Computed values

formula	space group	case	theory	remark	theoretical band-gap energy [eV]	measured
AlGa$_{7}$P$_{3}$As$_{5}$	No. 8	-	PBEsol	-	0.90	-
α-CsSnI3	Pm-3m	-	GW (G₀W₀@PBE)	-	0.82	-
SnSi$_{4}$Ge$_{5}$	No. 119	-	HSE06	-	0.85	-
MnFe2Pd4Pt5	Pmm2	+2% uniaxial strain along [010]	revPBE	-	0.00	-
Ni2Cu3Al3	P4mm	-	r2SCAN	-	0.00	-
SnSi$_{7}$	No. 6	-	HSE06	-	0.50	-
Ta$_{2}$LiNaO$_{6}$	No. 146	+3% uniaxial strain along [1-100]	PBE0@PBE	doubtful: the k-points may have missed a band edge, or a crossing of bands	5.76	-
SnSiO$_{4}$	No. 65	-	AM05	-	2.34	-
Pt$_{3}$PdSiGe$_{3}$	No. 6	+1.6% biaxial strain in the (010) plane	PBE+rVV10L	-	0.00	-
Cr3Si-type Nb$_{3}$Sb	-	-2% biaxial strain in the (111) plane	optB88-vdW	-	0.00	unstrained Nb3Sb (Pm-3n): band gap = 0 eV (a metal, no gap)
NiPtSi$_{2}$	No. 26	+1% uniaxial strain along [010]	r2SCAN+rVV10	-	0.00	-
GaScYN$_{3}$	No. 44	-	LDA (VWN)	-	0.85	-
Hf4Se7Te	Pm	-	SCAN	-	0.00	-
SnGe	No. 194	-	revPBE	-	0.00	-
WS$_{2}$ (tungsten disulphide)	-	2D sheet	rev-vdW-DF2	-	1.90	-
RuTiPb$_{2}$O$_{6}$	No. 25	+1.6% biaxial strain in the (001) plane, other dimensions held	HSE06	-	0.00	-
SiC	R3m	at 3 GPa	BLYP	-	0.00	SiC (α (hexagonal), P63mc) at ambient pressure: band gap = 3.0 eV
MoWTe$_{4}$	No. 51	+0.5% uniaxial strain along [001]	r2SCAN	-	0.88	-
AlB$_{3}$N$_{4}$	No. 25	at 3 GPa	GLLB-SC	-	4.37	-
Sn$_{2}$GeSi	No. 8	-	PBEsol	-	0.00	-
WP2	C2/m	+1% uniaxial strain along [001]	optB88-vdW	-	0.00	unstrained WP2 (Cmc21): band gap = 0 eV (a metal, no gap)
gamma-copper iodide	No. 216	-	PBE0	-	2.91	band gap = 2.95 eV (298 K)
GeSb$_{2}$S$_{4}$	-	2D sheet	LDA	-	0.00	-
TiSiO$_{4}$ (titanium orthosilicate)	No. 65	-	PBE0	-	3.47	-
AlRuLa$_{2}$O$_{6}$	No. 123	at 1.5 GPa	PBE	-	0.00	-
TiGeC$_{2}$	No. 186	+0.8% biaxial strain in the (0001) plane	PBE0	-	2.80	-
Co$_{2}$OSeI$_{2}$	No. 99	-	LDA	-	0.00	-
anti-Ruddlesden-Popper Ba$_{4}$Sb$_{2}$O	No. 139	-	HSE06@PBE	-	1.14	-
AuInO	No. 67	-	MS2	-	0.00	-
Al$_{4}$Se$_{3}$S	No. 156	-	HSE06	-	1.94	-
wurtzite SiGe	No. 186	-	HSE06	-	1.00	Si0.5Ge0.5 (alloy, amorphous): optical gap = 1.43 eV (film, hydrogenated a-Si,Ge:H, about 50 at.% Ge, magnetron sputtered, Tauc plot)
Sn$_{3}$Si$_{7}$	No. 160	-0.8% biaxial strain in the (0001) plane	HSEsol	-	0.57	-